Calculated properties

rhombohedral Sb2Se2Te in R-3m, sulfur at the tellurium position, 1 in 7 by CAM-B3LYP → computed maximum gap around the Fermi energy 2.651 eV, computed E_gap (HOMO-LUMO) 2.651 eV
orthorhombic ordered PbS0.5Se0.5 in Pmmm, chlorine at the selenium position (site 2 of 2), 1 in 6 by HSE → computed maximum gap around the Fermi energy 0.757 eV, computed E_gap (HOMO-LUMO) 0.000 eV [experiment: undoped PbS0.5Se0.5 (alloy, Fm-3m): band gap = 0.33 eV (300 K)]
triclinic SiO2 in P1, neutral carbon interstitial defect, 24-atom cell by GW (G0W0@r2SCAN) (remark: doubtful) → computed maximum gap around the Fermi energy 5.669 eV [experiment: undoped SiO2 (amorphous, fused silica): band gap = 8.9 eV]
orthorhombic TaLaO4, niobium at the lanthanum position, 1 in 4 by r²SCAN → computed maximum gap around the Fermi energy 3.628 eV, computed E_gap (HOMO-LUMO) 0.000 eV
ZnInAsTe in R3m by AM05 → computed maximum gap around the Fermi energy 0.218 eV, computed E_gap (HOMO-LUMO) 0.218 eV
monoclinic Zn2Sr2As3 in C2/m, mercury at the zinc position (site 1 of 2), 1 in 12 by HSEsol+SOC → computed maximum gap around the Fermi energy 0.606 eV, computed E_gap (HOMO-LUMO) 0.606 eV
MgPbSnSe3 in P3m1, neutral Se vacancy (next to 3 Pb and 3 Sn), 54-atom cell by evGW0@PBEsol → computed maximum gap around the Fermi energy 0.673 eV, computed E_gap (HOMO-LUMO) 0.673 eV
rhombohedral RhInSr3O6 in R-3c by HSE → computed maximum gap around the Fermi energy 3.313 eV, computed E_gap (HOMO-LUMO) 3.313 eV
tetragonal AlGa6YN8 in P-42m, neutral aluminum antisite on the gallium site (site 2 of 3), 32-atom cell by r2SCAN0 → computed maximum gap around the Fermi energy 4.121 eV, computed E_gap (HOMO-LUMO) 4.121 eV
VSe2H, neutral Se vacancy in a sheet, 48-atom cell by HISS → computed maximum gap around the Fermi energy 1.022 eV, computed E_gap (HOMO-LUMO) 1.022 eV
hexagonal CdK6Te4 in P6_3mc by N12-SX → computed maximum gap around the Fermi energy 2.488 eV, computed E_gap (HOMO-LUMO) 2.488 eV [experiment: band gap = 2.51 eV (powder, optical)]
tetragonal InCu2BS4 in I-4, antimony at the sulfur position, 1 in 20 by r²SCAN → computed maximum gap around the Fermi energy 0.870 eV, computed E_gap (HOMO-LUMO) 0.223 eV
NiTi2O5 in Cmcm by CAM-B3LYP → computed maximum gap around the Fermi energy 6.318 eV, computed E_gap (HOMO-LUMO) 6.318 eV, largest single-site spin moment (m_max) 1.726 μ_B
1T-SnS2 by LDA → computed maximum gap around the Fermi energy 1.198 eV, computed E_gap (HOMO-LUMO) 1.198 eV [experiment: band gap = 2.1 eV (berndtite)]
triclinic CaC2N2S2 in P-1, lead at the calcium position, 1 in 6 by HISS → computed maximum gap around the Fermi energy 4.632 eV, computed E_gap (HOMO-LUMO) 4.632 eV
monoclinic Ba2GeNAs in P2_1/m, neutral hydrogen interstitial defect, 40-atom cell by HSE → computed maximum gap around the Fermi energy 0.354 eV, computed E_gap (HOMO-LUMO) 0.000 eV
rhombohedral PbBi2CdO6 in R3 by HISS → computed maximum gap around the Fermi energy 3.548 eV, computed E_gap (HOMO-LUMO) 3.548 eV
triclinic Sc2Te3 in P-1, zirconium at the scandium position (site 2 of 5), 1 in 16 by HSE → computed maximum gap around the Fermi energy 0.660 eV, computed E_gap (HOMO-LUMO) 0.000 eV
orthorhombic Al2GaP2Sb in Imm2 by HSE → computed maximum gap around the Fermi energy 1.460 eV, computed E_gap (HOMO-LUMO) 1.460 eV
trigonal SnZrS2Se2 in P-3m1 by r2SCAN+D3(BJ) → computed maximum gap around the Fermi energy 0.425 eV, computed E_gap (HOMO-LUMO) 0.425 eV
monoclinic HgCd2AsI3 in Pm, copper at the cadmium position (site 2 of 2), 1 in 8 by GGA-PBEsol → computed maximum gap around the Fermi energy 0.512 eV, computed E_gap (HOMO-LUMO) 0.000 eV
monoclinic NbLaBa2O6 in P2_1/c by HISS → computed maximum gap around the Fermi energy 5.333 eV, computed E_gap (HOMO-LUMO) 5.333 eV
tetragonal Al7P2As5 in I-4m2, neutral phosphorus interstitial, 70-atom cell by GGA-PBEsol (remark: doubtful) → computed maximum gap around the Fermi energy 0.786 eV
monoclinic FeCuBr2I2 in C2, neutral missing iodine atom, 30-atom cell by HSE (remark: not the ground state) → computed maximum gap around the Fermi energy 1.166 eV, computed E_gap (HOMO-LUMO) 1.166 eV, total spin moment per cell 24 μ_B, largest single-site spin moment (m_max) 3.904 μ_B